DFT results

We ran HSE06@PBE on tetragonal Cs2BaPbCl6 (P4/mmm, No. 123) and found that its calculated VBM–CBM gap is 3.58 eV. When trigonal NaInB2C2 (P-3m1, No. 164) is calculated with DFT (LDA), the calculated VBM–CBM gap is 0.00 eV. We ran DFT (PBEsol) on tetragonal Co4FePt3 (I4/mmm, No. 139) (+1% (001) biaxial strain) and found that its calculated VBM–CBM gap is 0.00 eV. We ran PBE0@PBE on rhombohedral yttrium orthoaluminate (R-3c, No. 167) (+0.5% (0001) biaxial strain) and found that its calculated VBM–CBM gap is 7.74 eV. When hexagonal Sc2In (P6_3/mmc, No. 194) (+1% (11-20) biaxial strain) is calculated with SCAN, the calculated VBM–CBM gap is 0.00 eV. We ran DFT (PBE) on monoclinic NiAg2Hg (C2/m, No. 12) (+1.6% (100) biaxial strain) and found that its calculated VBM–CBM gap is 0.00 eV. We ran DFT (r2SCAN) on TlCu3O2 (R-3m) (remark: doubtful: so small a gap may close between the k-points) and found that its calculated VBM–CBM gap is 0.07 eV. When rock-salt zinc oxide (Fm-3m, No. 225) (+1% (111) biaxial strain) is calculated with GW (G₀W₀@LDA), the calculated VBM–CBM gap is 2.21 eV. In experiments on unstrained ZnO (phase not stated), the band gap is 3.37 eV (intrinsic ZnO). When tetragonal Ga2AlP3 (I-4m2, No. 119) is calculated with HSE06@PBE, the calculated VBM–CBM gap is 2.26 eV. We ran PBE0@PBE on orthorhombic Zr3N2O3 (Cmcm, No. 63) (uniaxial strain ε = -0.5% along [001]) and found that its calculated VBM–CBM gap is 5.10 eV. We ran LAK on a freestanding sheet of ZrTiS6 and found that its calculated VBM–CBM gap is 1.12 eV. We ran AM05+U on Cd2Zn2S3Se (P3m1) and found that its calculated VBM–CBM gap is 1.44 eV. We ran HSE06@PBE on monoclinic GeSi3O8 (C2/m, No. 12) and found that its calculated VBM–CBM gap is 5.92 eV. We ran hybrid DFT (HSE06) on tetragonal HfZr3S8 (I-42m, No. 121) and found that its calculated VBM–CBM gap is 1.75 eV. When trigonal HfZrS4 (P-3m1, No. 164) (+4.5% biaxial strain in (0001), no Poisson relaxation) is calculated with GW (G₀W₀@PBE), the calculated VBM–CBM gap is 1.91 eV. We ran GLLB-SC on KAlTe2 (I4/mcm) (-2% biaxial strain in the (001) plane) and found that its calculated VBM–CBM gap is 3.08 eV. When CuPt-type InGaP2 is calculated with PBE+D3(BJ), the calculated VBM–CBM gap is 0.74 eV. When it is measured, the band gap is 1.85 eV (CuPt-ordered, 298 K, ordered alloy, smallest gap observed). When orthorhombic AuIn (Cmmm, No. 65) (under an applied pressure of 3 GPa) is calculated with DFT (PBE), the calculated VBM–CBM gap is 0.00 eV. In experiments on AuIn (phase not stated) at ambient pressure, the band gap is 0 eV (a metal, no gap). We ran DFT (PBE) on orthorhombic PbSi4CGe4 (Imm2, No. 44) (+1% (001) biaxial strain) and found that its calculated VBM–CBM gap is 0.00 eV. When trigonal Ga2AlPAs2 (P3m1, No. 156) (+0.75% (11-20) biaxial strain) is calculated with DFT (LDA), the calculated VBM–CBM gap is 0.92 eV. When β-molybdenum diboride is calculated with rVV10, the calculated VBM–CBM gap is 0.00 eV. In experiments on MoB2 (phase not stated), the band gap is 0 eV (a metal, no gap). When orthorhombic In7GaP4As4 (Pmm2, No. 25) (-0.8% (001) biaxial strain) is calculated with DFT (PBE), the calculated VBM–CBM gap is 0.00 eV. When Cu7MnAs4 (P-42m) (at 1 GPa) is calculated with RPBE, the calculated VBM–CBM gap is 0.00 eV. When rhombohedral NaLiSb2F12 (R-3m, No. 166) is calculated with GLLB-SC, the calculated VBM–CBM gap is 8.89 eV. When trigonal magnesium germanium nitride (P3m1, No. 156) (+2% (0001) biaxial strain) is calculated with hybrid DFT (HSE06), the calculated VBM–CBM gap is 1.19 eV. In experiments on MgGeN2 (Pna21), the band gap is 4.28 eV (film, optical transmittance). We ran DFT (LDA) on cubic Rb3Bi (uniaxial strain ε = -0.75% along [111]) (remark: doubtful: the gap is so narrow that the bands may be crossed or inverted) and found that its calculated VBM–CBM gap is 0.09 eV. We ran PBE0@PBE on trigonal InGa3Se4 (P3m1, No. 156) (uniaxially strained by +1.5% along [11-20], zero transverse strain) and found that its calculated VBM–CBM gap is 1.76 eV. When trigonal Pt3Se4Te2 (P3m1, No. 156) (-2% (0001) biaxial strain) is calculated with rev-vdW-DF2, the calculated VBM–CBM gap is 0.00 eV. We ran LDA (VWN) on trigonal TiPtSe4 (P-3m1, No. 164) (+2% (0001) biaxial strain) and found that its calculated VBM–CBM gap is 0.00 eV. We ran rev-vdW-DF2 on trigonal SnSSe (P3m1, No. 156) (P3m1 configuration, 20% heteroatomic pairs) and found that its calculated VBM–CBM gap is 0.53 eV. Experiment gives SnSSe (alloy, P-3m1) a band gap of 1.59 eV (nanostructure, diffuse reflectance). When 2H-silicon carbide is calculated with GLLB-SC, the calculated VBM–CBM gap is 3.83 eV. When it is measured, the band gap is 3.2 eV (2H). We ran DFT (LDA) on In2GaAl3N6 (Cm) and found that its calculated VBM–CBM gap is 1.52 eV.